DFT results

Calculations on the Ni vacancy on Al-terminated CsCl-type NiAl(111) (ideal cut, lowest-energy termination) with r²SCAN (remark: not checked against measurements; this ideal face wouldn't be stable in equilibrium) yield a Vineyard attempt frequency ν* of 53 THz and a saddle-point unstable-mode frequency (absolute value) of 3.5 THz.

Calculations on an O atom (bonded to 3 In and 1 Zn; 2.47 Å from the defect) at interstitial H (charge -1; as H on metal; nearest metals Ga at 1.7 Å, In at 1.9 Å, Zn at 2.2 Å, Ga at 3.0 Å and In at 3.4 Å) in amorphous mixed oxide of indium, gallium and zinc in the atomic proportions 3:1:2 with r²SCAN (remark: not checked against measurements; a learned potential made the glass; the structure isn't a minimum in HSE06; usually not the lowest form at this charge; without the cell's charged background, about 0.2 eV higher per unit of positive charge; with the core hole its sign may differ) yield an O 1s BE shift (initial state only) vs. mean O BE of the defect-free film of 0.06 eV and a ΔE_B(O 1s, initial state) with respect to the same site in the defect-free cell of -0.20 eV.

Calculations on the reaction Hf-O + H2 → Hf-H + H-O of one molecule with one Hf-O bond in HfO2 in non-crystalline form (representative scissile bond of 2.2 Å, attacked Hf center 8-fold coordinated by O, departing O 3-fold by Hf, angled 103° and 144° from that bond) with rev-vdW-DF2 on r2SCAN+rVV10 geometries (remark: barely checked against measurements; a learned potential made the glass; other bonds change too; probably about 0.2 eV too low, to judge by coupled cluster on molecules; the search is unsure in glasses with a metal; includes the molecule's move from another atom, where it may react more easily; the attacked bond doesn't fully break; a higher saddle may lie on the way) yield an activation energy E_a from the lowest-energy pre-reaction state at the bond of 2.28 eV.

Calculations on cyclo[C(O)CCHCH2CCHCHCH2]* → cyclo[C(O)CCHCHCCHCHCH2]* + H* on Rh(211) with optB88-vdW//rev-vdW-DF2 (remark: the same calculation in rev-vdW-DF2 missed its lab check) yield a reaction barrier measured from the adsorbed reactant of 0.76 eV.

With r2SCAN+rVV10//rev-vdW-DF2, we obtain for the elementary step CH2NH* + * → CH2* + NH* on Mo(111) (remark: the same calculation in rev-vdW-DF2 missed its lab check) a reaction barrier measured from the adsorbed reactant of 0.93 eV and an E_a,app (from the gas-phase reactant) of -1.68 eV.

Calculations on Au on C's site in 3C-SiC (F-43m) (charge +3, no free-carrier scattering, 1e20 defects/cm³) with PBEsol (partly with r2SCAN force constants) + T-matrix and Boltzmann transport (remark: the same calculation in r2SCAN missed its lab check on dopants that give free carriers; the defect's scattering is probably a little low; from a small supercell, whose images affect the defect strongly) yield an average rate of phonon scattering by defects at 2 THz of 170 ns⁻¹, an average rate of phonon scattering by defects at 3 THz of 37 ns⁻¹, an average rate of phonon scattering by defects at 4 THz of 21 ns⁻¹, an average rate of phonon scattering by defects at 6 THz of 41 ns⁻¹, an average rate of phonon scattering by defects at 8 THz of 130 ns⁻¹ and an average rate of phonon scattering by defects at 12 THz of 140 ns⁻¹.

Calculations on an In atom (with a share of the trapped electrons; neighbours O at 2.17, 2.20 and 2.31 Å; nearest metal In at 3.01 Å; 1.66 Å from the defect) at an O vacancy (charge 0; the missing O was bonded to 3 In; nearest metals In at 1.7 Å, In at 2.1 Å, In at 2.4 Å, Ga at 2.9 Å and Ga at 3.5 Å) in amorphous InGaZnO4 cooled from the melt at 3 K/ps with HSE06 ΔSCF on r2SCAN geometries (remark: not checked against measurements; a learned potential made the glass) yield a ΔE_B(In 3d) with respect to the pristine-film In average of -0.20 eV.

Calculations on an O atom (bonded to 4 In; 2.99 Å from the defect) (the higher in coupling of 2 such) at interstitial H (charge -1; as H on metal; nearest metals In at 2.0 Å, In at 2.0 Å, In at 2.8 Å, In at 2.9 Å and In at 3.0 Å) in amorphous mixed oxide of indium, gallium and zinc in the atomic proportions 3:1:1 with r²SCAN (remark: such values missed their lab check; a learned potential made the glass; usually not the lowest form at this charge; includes a lasting rearrangement of the glass) yield an electric quadrupole coupling constant C_Q of the O-17 nucleus of 2.65 MHz and a η (EFG) of 0.42.

Calculations on the gas-phase reaction AlMeCl2(NCMe) → AlMeCl2 + MeCN (NCMe: acetonitrile) with PBE0-D3(BJ) (remark: this method missed its lab check) yield a ΔH_diss(298 K) of the bond of 99.9 kJ/mol and a reaction entropy at 298 K and 1 bar of 133 J/(mol K).

Calculations on Nb5Se4 (#87) (r2SCAN-relaxed structure) with r2SCAN + Boltzmann transport with a constant relaxation time (remark: this method missed its lab check on Hall coefficients for a constant mean free path) yield a weak-field ordinary Hall coefficient at 295 K with the magnetic field along the a axis of -2.22 ×10⁻¹⁰ m³/C, an ordinary part of the weak-field Hall coefficient at 295 K for H//c (R_H < 0 if electron-like) of -6.20 ×10⁻¹⁰ m³/C and an ordinary R_H at 295 K (low-field limit, directional average, negative if electron-like) of -3.55 ×10⁻¹⁰ m³/C.

Calculations on the gas-phase reaction NbCl4(NEtMe) → NbCl4 + NEtMe with a collision-limit estimate on CCSD(T)//PBE0-D3(BJ) (remark: not checked against measurements) yield an upper limit of log10 k∞ (k∞ in s⁻¹) at 200 °C of -8.6, an upper limit of log10 k∞ (k∞ in s⁻¹) at 300 °C of -3.7 and an upper limit of log10 k∞ (k∞ in s⁻¹) at 400 °C of -0.3.

With rev-vdW-DF2, we obtain for L10 PtZn an atomic volume of 14.4 A^3/atom. Experimentally, it has a volume of 14.40 Å³/atom (diffraction).

With B3LYP-D4/C-PCM, we obtain for the aqueous cleavage of the B-N bond of B(OH)2-NHBH2 (a cluster model of boron nitride) by HF with H3O⁺ (reactants plus 3 explicit H2O, preformed etchant complex conc. 1 M, associative mechanism) (remark: this method missed its lab check) a Gibbs energy change at 25 °C on going from the structure at the foot of the ωB97M-V barrier to the one at its top of 61.8 kJ/mol.

With rev-vdW-DF2, we obtain for one Cr atom on a perfect, vacancy-free 1H-TaS2 ML sheet (freestanding) (remark: the same calculation in r2SCAN+rVV10 missed its lab check) a binding energy at the most stable site, relative to the free atom (positive = bound) of 3.63 eV, an E_TS (through-sheet penetration, free atom = 0) of -0.64 eV, a lowest-energy-site energy with respect to bulk chromium of 0.70 eV and a ΔE_TS for passing through the sheet (ref. bulk Cr) of 3.69 eV.

With HISS + transition-state theory with a kT/h prefactor, we obtain for vacant O site near the boundary between non-crystalline Y2O3 and non-crystalline SiO2 (1.3 Å into the amorphous Y2O3 from interface 1, total charge +1, reaction: H in the O vacancy → the vacancy + H on a nearby anion) (remark: one path at one site in one model; not checked against measurements) a decadic logarithm of the forward rate constant in 1/s, corrected for zero-point energy, at 125 °C of -24.9 and a decadic logarithm of the forward rate constant in 1/s, corrected for zero-point energy, at 400 °C of -9.2.

Calculations on HCHO* on Ni(111) with detailed balance with unit sticking on r2SCAN+rVV10//rev-vdW-DF2 (remark: the same calculation in rev-vdW-DF2 missed its lab check on binding energies) yield a log₁₀ of the desorption rate coefficient in s⁻¹ at 200 °C of 4.0, a log₁₀ of the desorption rate coefficient in s⁻¹ at 300 °C of 6.2 and a log₁₀ of the desorption rate coefficient in s⁻¹ at 400 °C of 7.8.